DFT results

When rhombohedral HgCd₄S₃Te₂ (R3m) is calculated with BEEF-vdW, the volume is 30.9 Å³/atom. When rhombohedral MgCs₂C₂O₆ (R3̄m) is calculated with revM11, the calculated band gap is 9.32 eV. When Sc2NiAg (P4/mmm) is calculated with r2SCAN meta-GGA, the volume is 17.7 Å³/atom. When monoclinic magnesium sesquicarbide (C2/m) (+1.5% biaxial strain in the (100) plane) is calculated with DFT (PBEsol), the volume is 10.9 Å³/atom. Experimentally, unstrained MgGeO3 (C2/c) has a volume of 10.88 Å³/atom (293 K, diffraction). When MgGeO3 (P21/m) (+1.2% biaxial strain in the (001) plane) is calculated with r2SCAN+D3(BJ), the volume is 12.0 Å³/atom. We ran r2SCAN meta-GGA on YRhSi (P4/nmm) and found that its density of states within about 0.2 eV of the Fermi level is 0.611 states/eV per atom, its shear modulus (Hill average) is 68.14 GPa, its Young's modulus (Hill average) is 169.9 GPa, its elastic constant C11 is 213.1 GPa, its elastic constant C12 is 85.28 GPa and its elastic constant C13 is 78.67 GPa. We ran r2SCAN meta-GGA on tetragonal GaMgP (P4/nmm) and found that its lattice constant a is 3.680 Å, its lattice constant c is 8.572 Å, its density is 3.575 g/cm³, its mean distance to the nearest neighbour is 2.410 Å and its mean distance from P to its nearest neighbour is 2.304 Å. We ran GFN1-xTB (tight binding) on monoclinic WNbSe₄ (P2/m) and found that its lowest optical phonon at the zone centre (negative if imaginary) is -126.1 cm⁻¹.